Calculated properties

When TeSeO4 [#46] is calculated with rSCAN, the calculated band gap E_g is 3.33 eV.
We ran HSE06 hybrid DFT on lutecium (Lu) [#194] (-0.75% uniaxial strain along [11-20]) and found that its calculated band gap E_g is 0.00 eV. In experiments on unstrained Lu (P63/mmc), the band gap is 0 eV (a metal, no gap).
When MnFe8Co3Pd4 [P4mm] is calculated with HSE12s (remark: doubtful: it relaxed to a cell whose proportions differ from the given one's by over 8%), the calculated band gap E_g is 0.00 eV.
We ran HSE12 on NbTiPt2S8 [#12] and found that its calculated band gap E_g is 0.00 eV.
When TiNi2Ga [#123] (+0.8% biaxial strain in the (001) plane) is calculated with HSE06 hybrid DFT, the calculated band gap E_g is 0.00 eV.
When Ti2Mo5Co [#47] (+3% uniaxial strain along [100], other dimensions held) is calculated with HSEsol, the calculated band gap E_g is 0.00 eV.
We ran DFT (PBEsol) on B8 barium monoxide (-3% biaxial strain in the (10-10) plane) and found that its calculated band gap E_g is 2.24 eV. When unstrained BaO (Fm-3m) is measured, the band gap is 4.2 eV (single crystal).
When Mg2SnCdTe4 [C2/m] is calculated with HSE06 hybrid DFT, the calculated band gap E_g is 0.00 eV.
When Be2Hf [#191] is calculated with r2SCAN meta-GGA, the calculated band gap E_g is 0.00 eV.
We ran HSE06 hybrid DFT on KNaSrCaBr6 [#146] and found that its calculated band gap E_g is 5.70 eV.
We ran r2SCAN+D4 on Bi4Se3Te3 [#160] and found that its calculated band gap E_g is 0.46 eV.
When Sn3S [#25] (+1% biaxial strain in the (001) plane) is calculated with MVS, the calculated band gap E_g is 0.00 eV.
When lead monoxide (PbO) [#31] is calculated with HSEsol, the calculated band gap E_g is 2.47 eV. In experiments on PbO (tetragonal alpha-PbO, P4/nmm), the band gap is 1.9 eV (optical measurement).
We ran r2SCAN meta-GGA on B2Br3I3 [#6] and found that its calculated band gap E_g is 3.45 eV.
When W2MoSe6 [#187] (+0.75% biaxial strain in the (0001) plane) is calculated with sX-LDA, the calculated band gap E_g is 1.26 eV.
We ran DFT-LDA on krypton (Kr) [#229] and found that its calculated band gap E_g is 6.81 eV. Measurements on Kr (solid) find a band gap of 11.6 eV (between occupied and unoccupied single-particle bands).